Calculated properties

orthorhombic titanium pyrophosphate (TiP<sub>2</sub>O<sub>7</sub>) (Fdd2) was studied in r²SCAN+rVV10, where its bulk modulus K equals 58 GPa. In experiments on TiP2O7 (Pa-3), the bulk modulus is 42 GPa (high-pressure synchrotron X-ray powder diffraction).